Compound	Space group	Case	Functional	Remark	Result	expt.
hexagonal molybdenum phosphide	#187	-	DFT-LDA	-	E_f -0.8 eV per atom	-
monoclinic LiAuI₄	#14	(001) in-plane biaxial strain of +0.5%	PET-OMAD-S+D3(BJ) (machine-learned potential)	-	E_strained − E_unstrained 0.179 meV/atom; mean in-plane stress (negative in compression) 0.189 GPa	-
ZnIn6SiN8	Pm	-	MACE-MPA-0+D3(BJ) (machine-learned potential)	without LO-TO splitting	highest Γ-point phonon frequency 768 cm-1	-
tetragonal YPt₂InSb	#129	-	r²SCAN	-	E_f -0.7 eV per atom	-
cubic BaSrHfSnO₆	#216	-	LAK	-	hole effective mass (harmonic mean over directions) 1.233 mₑ	-
trigonal PtSnV₂Se₈	#156	-	PET-OMat-S (machine-learned potential)	doubtful: it includes the strain energy of another functional's geometry	E_f -0.5 eV per atom	-
Sr2SnNbO6	Pmm2	-	PW91	-	mean atomic volume 14 A^3/atom	-
trigonal V₂NbC₃	#164	-	r2SCAN+D3(BJ)	-	total density of states (TDOS) at E_F 0.473 states/eV per atom	-
orthorhombic Ga₂AlN₃	#71	+1% [001] uniaxial strain, lateral dimensions fixed	optB88-vdW	-	theoretical E_g (direct) 1.164 eV	Ga2AlN3 (alloy, P63mc): band gap 4.09 eV (film, photoluminescence peak)
rhombohedral BiAlO₃	#160	pressurized to 7.5 GPa	PBEsol+D3(BJ)	-	theoretical E_gap 2.4 eV	-
fcc niobium	-	-	WC	-	total density of states (TDOS) at E_F 1.468 states/eV per atom; mean Fermi velocity ⟨v_F⟩ 5.236 10⁵ m/s	-
trigonal Ga₂AlAs₃	#156	-	HSE06@PBE	-	theoretical E_gap 1.4 eV	-
Li2Pd2PtSN8	C2/m	-	GGA-PBE	-	shortest bond length from Pd to its first coordination sphere 2.049 angstrom; distance from palladium to the furthest atom in its first coordination sphere 2.090 angstrom	-
tetragonal Mg₄CuO₅	#139	(001) in-plane biaxial strain of -2%	GGA-PBEsol	-	lattice strain perpendicular to the (001) planes 1.741 %	-
orthorhombic Fe₂CoPd	#65	(010) in-plane biaxial strain of +2%	DFT-LDA	-	density of states within about 0.2 eV of the Fermi energy 0.830 states/eV per atom; electron spin polarization in an energy window around E_F -50.23 %; maximum site-projected spin moment 2.703 μB	-
cubic Ba₂HfZrO₆	#225	-	PET-OMAD-S+D3(BJ) (machine-learned potential)	-	mean atomic volume 14 A^3/atom	-
hexagonal DyZnTl	#194	in the LaZnTl lattice	GGA-PBEsol	-	net magnetization 1.6 μB per atom	-
hexagonal ordered Ge₁.₅Si₁.₅N₄	#174	(0001) in-plane biaxial strain of +1.5%	PBE0@PBE	-	theoretical E_gap 5.1 eV	-
3R-lithium titanium disulfide	#166	-	optB88-vdW	-	mean atomic volume 16 A^3/atom	LiTiS2 (P-3m1): volume 16.03 Å³/atom (diffraction)
monoclinic zirconium disulfide	#14	(010) in-plane biaxial strain of -0.8%	GGA-PBEsol	-	mean atomic volume 20 A^3/atom	-
orthorhombic copper germanium selenide	-	(001) in-plane biaxial strain of -0.5%	GGA-PBEsol	doubtful	mean in-plane stress (negative in compression) -0.453 GPa	-
tetragonal Mn₂FeZnC	#123	uniaxial strain ε = +1.6% along [001]	GGA-PBE	-	density of states within about 0.2 eV of the Fermi energy 0.757 states/eV per atom; electron spin polarization in an energy window around E_F -68.23 %; maximum site-projected spin moment 2.351 μB; E_strained − E_unstrained 2.496 meV/atom; σ_uniaxial (tensile > 0) 4.291 GPa	-
monoclinic ordered Si₀.₅Ge₀.₅	#8	uniaxial strain ε = +2.4% along [010]	CHGNet 0.3.0 (machine-learned potential)	-	E_strained − E_unstrained 1.149 meV/atom; σ_uniaxial (tensile > 0) 0.652 GPa	-
rhombohedral TiCoAl₄	#166	-	PET-OMat-S (machine-learned potential)	-	E_f 0.0 eV per atom	-